Q: What does r2SCAN meta-GGA give for Hf6Ga2C [P4/mmm] (remark: without LO-TO splitting)?
A: The highest Γ-point phonon frequency is 618 cm⁻¹.

Task: estimate the r2SCAN meta-GGA result for Au2PdSn4 [R-3m, rhombohedral] (remark: without LO-TO splitting).
Answer: highest Γ-point phonon frequency 171 cm⁻¹

Task: estimate the mBEEF result for CaLaRu2Sn2 [P4mm, tetragonal] (under biaxial strain of +4.5% in the (001) plane).
Answer: density of electronic states g(E) within roughly 0.2 eV on either side of the Fermi level 0.545 states/eV per atom, elastic strain energy 51.78 meV per atom and mean biaxial stress (tension positive) 7.391 GPa

Q: What does DFT (PBEsol) give for In6SbPTe4 [C2/m]?
A: The density of electronic states g(E) within roughly 0.4 eV on either side of the Fermi level is 0.311 states/eV per atom, the Hill shear modulus is 26.00 GPa, the VRH Young's modulus is 67.27 GPa, the νH is 0.294, the longitudinal sound speed in the polycrystalline material is 3.595 km s⁻¹ and the shear sound speed (polycrystalline) is 1.943 km s⁻¹.

Q: What does rSCAN give for RbCsMgCl4 [I4mm]?
A: The formation energy is -2.24 eV per atom.

Task: estimate the r2SCAN meta-GGA result for Ca2PSiSn2 [P4mm, tetragonal].
Answer: crystal density 3.923 g/cm3, mean distance to the closest neighbouring atom 2.630 Å, cell parameter a 4.227 Å, length of lattice vector c 8.922 Å and average distance from the Si site to its first coordination shell 2.481 Å

Q: What does SCAN+rVV10 give for Ba2O4Pd [Cmmm, orthorhombic]?
A: The calculated electronic band gap is 0.43 eV.

Task: estimate the vdW-DF2 result for LiMgH3 [R3c].
Answer: atomic volume 9.6 Å³ per atom

Q: What does r2SCAN meta-GGA give for AsNSr6 [C2/m, monoclinic] (-2% strain applied along the [100] axis)?
A: The cell parameter a is 7.222 Å, the unit-cell parameter b is 13.06 Å, the length of lattice vector c is 7.082 Å, the crystal density is 3.197 g/cm3, the mean distance to the closest neighbouring atom is 2.712 Å and the minimum first-shell coordination distance d_min of N is 2.642 Å.

Task: estimate the PET-OMat-S (machine-learned potential) result for CoIr2Ni [I-4m2, tetragonal] (remark: without LO-TO splitting).
Answer: highest Γ-point phonon frequency 234 cm⁻¹

Task: estimate the PBEsol+SOC result for PtV [P4/mmm, tetragonal] (under biaxial strain of +3% in the (100) plane).
Answer: density of electronic states g(E) within roughly 0.2 eV on either side of the Fermi level 0.800 states/eV per atom and avg. Fermi velocity vF 4.096 10⁵ m/s

Q: What does DFT-LDA give for perovskite AlCTi3 (remark: without LO-TO splitting)?
A: The highest Γ-point phonon frequency is 727 cm⁻¹.

Task: estimate the HSE06 hybrid DFT result for MoWGe4 [Cmmm] (remark: without LO-TO splitting).
Answer: highest Γ-point phonon frequency 280 cm⁻¹

In experiments on unstrained TaS2 (2H, P63/mmc), the highest zone-centre phonon is 404 cm⁻¹ (single crystal, 300 K, Raman spectroscopy).
Q: What does rVV10 give for 4Hb-tantalum disulphide (under biaxial strain of +1% in the (0001) plane) (remark: without LO-TO splitting)?
A: The highest Γ-point phonon frequency is 375 cm⁻¹.

Task: estimate the MACE-MPA-0 (machine-learned potential) result for AgCdNaS4Si [I-4, tetragonal].
Answer: Hill shear modulus 13.82 GPa, VRH Young's modulus 37.60 GPa, c11 56.63 GPa, c12 39.77 GPa, c13 36.76 GPa and c33 64.95 GPa

Q: What does MACE-MPA-0 (machine-learned potential) give for K2PRb [Fm-3m, cubic]?
A: The atomic volume is 31.2 Å³ per atom.

Q: What does rVV10 give for I6Pb2Zn [C2/m, monoclinic]?
A: The hole effective mass mh* harmonically averaged over directions is 1.204 m0, the Hill shear modulus is 5.36 GPa, the VRH Young's modulus is 14.43 GPa and the νH is 0.347.

Task: estimate the PET-MAD-S 1.6 (machine-learned potential) result for ordered Mg0.5Zn0.5Se [R-3m, rhombohedral] (under biaxial strain of -1% in the (0001) plane).
Answer: elastic strain energy 1.835 meV per atom and mean biaxial stress (tension positive) -1.501 GPa

Q: What does LAK give for MoPt2-type Pt2V (under biaxial strain of -1% in the (001) plane)?
A: The density of electronic states g(E) within roughly 0.2 eV on either side of the Fermi level is 0.605 states/eV per atom and the avg. Fermi velocity vF is 5.219 10⁵ m/s.

Task: estimate the DFT-LDA result for Au2KPSe4 [I222, orthorhombic] (at a pressure of 6 GPa) (remark: doubtful: the gap is so narrow that the bands may be crossed or inverted).
Answer: calculated electronic band gap 0.02 eV

Task: estimate the r²SCAN+SOC result for ZrTiPd [P4/nmm].
Answer: calculated electronic band gap 0.00 eV

Task: estimate the DFT-LDA result for Cs2ScInTe4 [C2].
Answer: atomic volume 39.5 Å³ per atom

Q: What does HSE06 hybrid DFT give for AlBrCs2F5Na [I4mm, tetragonal]?
A: The effective mass of electrons is 0.49 m0.

Task: estimate the r²SCAN+D3(BJ) result for SeTaTe3Zr [P3m1, trigonal] (remark: without LO-TO splitting).
Answer: highest Γ-point phonon frequency 256 cm⁻¹